Q: What does r²SCAN give for RbLi4Ca2Sb3 [R-3m]?
A: The atomic volume is 26.5 Å³ per atom.

Task: estimate the r²SCAN result for Li3Ba2Ca [P6_3/mmc].
Answer: atomic volume 40.6 Å³ per atom

Q: What does r²SCAN give for Ca2FeIrO6 double perovskite?
A: The atomic volume is 11.3 Å³ per atom.

As measured, CsCl (Pm-3m) has a volume of 35.04 Å³/atom (diffraction).
Task: estimate the PBE result for CsCl [P63/mmc].
Answer: atomic volume 54.1 Å³ per atom